Calculated properties

formula; space group; method; shear modulus of elasticity [GPa]; elastic modulus [GPa]; experiment
Ba3B6O11F2; P2_1; r2SCAN+rVV10; 48; 123; -
LuPt2Si; Pnma; r²SCAN; 65; 174; -
γ-brass Cu5Zn8; -; r²SCAN; 71; 179; Cu5Zn8 (I-43m): Young's modulus = 186.8 GPa (polycrystal, film, nanoindentation)
Hf3CuO; Cmcm; r²SCAN; 83; 214; -
AgRu(SO4)2; C2/m; r²SCAN; 27; 70; -
Li4Pd3; I4/mmm; r²SCAN; 25; 66; -
Cd3Zn2TeSe4; Imm2; r2SCAN+rVV10; 19; 51; -
In5Bi; R32; PBEsol; 3; 9; -
Pd3S8; R-3; r2SCAN+rVV10; 24; 64; -
Zr2CuAl5; P4/mmm; r²SCAN; 85; 204; -
Y16InRu15O48; P-1; r²SCAN; 76; 202; -
Rb4SiS4; P4_2/nmc; r2SCAN+rVV10; 8; 23; -
tetragonal CsAuI3 perovskite; -; r2SCAN+rVV10; 7; 19; -
P4O7; P21/c; r2SCAN+rVV10; 9; 23; -
ZrSe5; Cmcm; r2SCAN+D4; 13; 34; -
La3MoSi6O18; P3; r²SCAN; 35; 91; -
calcium magnesium dioxide (CaMgO2); Pmmn; r2SCAN+rVV10; 95; 232; -
PrMg8Zn4; I4/mmm; r²SCAN; 41; 97; -
BaRh2Si9; C2/c; PBEsol; 74; 185; -
GaSn6Te8; R-3; r2SCAN+rVV10; 10; 26; -
Ca5Mg; P-62m; r²SCAN; 10; 25; -
CaInBr3; Cmcm; r2SCAN+rVV10; 10; 27; -
ThRu3Si2; P6/mmm; r²SCAN; 98; 255; -
LaRuSn2; Cmcm; r²SCAN; 37; 99; -